Calculated properties

[PW91] InGaP2 (P3m1), +1.6% biaxial strain in the (0001) plane: atomic volume = 24.6 A^3/atom
[r2SCAN] LaBiAl2O6 (I-42m), +0.75% uniaxial strain along [100]: atomic volume = 10.8 A^3/atom
[LDA] AlGa4P5 (R3m): atomic volume = 19.7 A^3/atom
[PBEsol] NiRu3Y2 (R-3m), (11-20) plane strained biaxially by +2%: atomic volume = 16.9 A^3/atom
[LDA] Sn2Cd2Se3Te (P4/mmm): atomic volume = 24.9 A^3/atom
[SevenNet-l3i5 (machine-learned potential)] Al2Co9Pt (P-3m1), at 2.5 GPa: atomic volume = 11.4 A^3/atom
[SevenNet-l3i5 (machine-learned potential)] chalcopyrite copper aluminum disulfide: atomic volume = 18.7 A^3/atom; vs expt.: volume = 18.57 Å³/atom (diffraction)
[SevenNet-0+D3(BJ) (machine-learned potential)] HfGeO4 (I41/a): atomic volume = 10.4 A^3/atom; vs expt.: volume = 10.34 Å³/atom (diffraction)
[SevenNet-l3i5 (machine-learned potential)] AgCuPtSn (F-43m): atomic volume = 16.7 A^3/atom
[PBE+D3(BJ)] Se4TiW (P-3m1): atomic volume = 20.4 A^3/atom
[PBE] CoMn2Ni (Pmmm), (100) plane strained biaxially by +2.25%: atomic volume = 11.6 A^3/atom
[PBE+D3(BJ)] S3SeSn2 (P3m1), (11-20) plane strained biaxially by +1.5%: atomic volume = 24.0 A^3/atom
[r²SCAN+D3(BJ)] wurtzite HgSe (P63mc): atomic volume = 29.3 A^3/atom; vs expt.: HgSe (F-43m): volume = 27.98 Å³/atom (diffraction)
[PBE] Ca3F8Pb (Cmmm), (001) plane strained biaxially by -1.5%: atomic volume = 14.7 A^3/atom
[r2SCAN] CSi3 (P-4m2), (001) plane strained biaxially by +3.6%: atomic volume = 15.4 A^3/atom
[PBEsol] In3GaN4 (P-43m), -0.75% biaxial strain in the (001) plane: atomic volume = 14.3 A^3/atom
[PBE+D3(BJ)] Bi4S3Te3 (C2/m), at 3 GPa: atomic volume = 28.3 A^3/atom
[PET-OMat-S+D3(BJ) (machine-learned potential)] MgAl2S4 (magnesium thioaluminate) (Pnma): atomic volume = 18.8 A^3/atom; vs expt.: volume = 19.10 Å³/atom (diffraction)
[PBEsol] TiP-type HfP (P63/mmc): atomic volume = 17.6 A^3/atom
[GFN1-xTB (tight binding)] Ga3AlP3Sb (Pmm2): atomic volume = 23.4 A^3/atom
[r2SCAN] Bi2Rh (P21/c), (001) plane strained biaxially by -1.5%: atomic volume = 24.4 A^3/atom; vs expt.: unstrained Bi2Rh (P21/c): volume = 24.14 Å³/atom (diffraction)
[PBEsol] AlCuNi (I4mm), (100) plane strained biaxially by +2%: atomic volume = 11.7 A^3/atom
[r²SCAN+D3(BJ)] zinc blende ZnTe: atomic volume = 27.8 A^3/atom; vs expt.: volume = 28.22 Å³/atom (diffraction)
[r2SCAN] NaCl-type cesium chloride, at 4 GPa: atomic volume = 36.0 A^3/atom; vs expt.: CsCl (Fm-3m) at ambient pressure: volume = 43.24 Å³/atom (diffraction)